silicon monoselenide (SiSe) (#36) / DFT-HSE06 / calculated bandgap: 0.9 eV
Cu$_{8}$HfO$_{40}$Ti$_{15}$ (#1) / DFT-r2SCAN / largest atomic magnetic moment: 0.66 Bohr magnetons / μ$_{0M}$: 0.00 T / lowest energy among non-FM spin configurations, referenced to FM: -21 meV per magnetic atom
In$_{2}$Se$_{4}$Sn (#12) / r2SCAN+rVV10 / shear modulus: 21 GPa / elastic modulus (E): 55 GPa
F$_{48}$Gd$_{7}$LuV$_{8}$ (#225) / r2SCAN+U (remark: the magnetic order is undecided) / magnetic moment: 0.5 Bohr magnetons per atom
Na2Zn(PO4)(OH) (P21/c), (100) surface / DFT-r2SCAN / E$_{surf}$: 0.4 J m⁻²
Ag2HgSiSe4 (I-4) / HSE06+D3 / atomic volume: 25 Å³/atom
C$_{2}$N$_{3}$Ti$_{8}$ (#12), single antimony impurity atom / DFT-r2SCAN / enthalpy of solution of Sb: 3.08 eV / solution energy of Sb at the solubility limit: 4.04 eV / volume change per Sb solute atom: 5.8 Å^3
Ge$_{2}$La$_{6}$SbTe$_{3}$ (#12) / r2SCAN+rVV10 / magnetic moment: 0.0 Bohr magnetons per atom
ordered Cd$_{0.8}$Zn$_{0.2}$Se (#119) / r2SCAN+rVV10 / atomic volume: 27 Å³/atom
CV$_{2}$Zn (#194) / DFT-r2SCAN / bulk elastic modulus: 176 GPa
KSbSe2 (P-1), (001) surface / r2SCAN+rVV10 / E$_{surf}$: 0.3 J m⁻²
HgMg$_{2}$Se$_{5}$Zn$_{2}$ (#119), pair: Hg Zn / a learned potential / lowest energy to swap two atoms with a machine-learned force field (MLFF-optimized cells, not reoptimized by DFT): -0.05 eV / machine-learned potential energy difference, lowest competing ordering minus the given structure, in cells relaxed by that potential and not by DFT (smallest cells, or any size if clearly below that structure): -4 meV atom⁻¹
CSeY$_{2}$ (#166) / r2SCAN+rVV10 / bulk elastic modulus: 106 GPa
HfN$_{2}$Zn (#156), carriers: electrons / a model fitted to full electron-phonon transport (PBEsol, on bands fitted to HSE06's, with spin-orbit coupling) / highest direction-averaged electron power factor (PF), modelled by a fit to full matrix elements: 21 μW/(cm K²)
MgPt2 (I41/amd), interstitial C / DFT-r2SCAN / binding energy of a single interstitial C atom: -1.25 eV / relaxation volume Ω$_{rel}$ of an interstitial carbon atom: 10.2 Å^3 / change in total cell magnetisation on addition of one carbon atom: 0.00 Bohr magnetons
CsK$_{2}$(111) slab (#227) / RPBE / work function φ: 2.0 eV
WAl4 (Cm) / DFT-r2SCAN / magnetic moment: 0.0 Bohr magnetons per atom
Sr2Ca(PO4)2 (R-3m) / DFT-HSE06 / calculated bandgap: 7.4 eV
CoMn2O4 (I41/amd), (103) surface / r2SCAN+U (remark: may be polar) / E$_{surf}$: 1.2 J m⁻²
Al$_{3}$C$_{5}$Hf$_{3}$ (#194) / r2SCAN+rVV10 / atomic volume: 12 Å³/atom
AcAgMgP$_{2}$ (#156) / DFT-r2SCAN / density: 5.96 g/cc / formation energy with respect to competing phases: -15 meV atom⁻¹ / atomization energy per atom: 3.98 eV atom⁻¹
NbS$_{4}$W (#59) / r2SCAN+rVV10 / E$_{exfol}$: 24.6 meV/Å² / exfoliation energy per unit area without the van der Waals term: 5.29 meV/Å²
K24Ag7SbF48 (P-1) / DFT-r2SCAN / E$_{f}$: -2.4 eV atom⁻¹
CaGeO3 (C2/c) / DFT-r2SCAN / E$_{f}$: -2.5 eV atom⁻¹; vs expt.: CaGeO3 (P-1): formation enthalpy -1280 kJ/mol (298 K, thermochemical tables)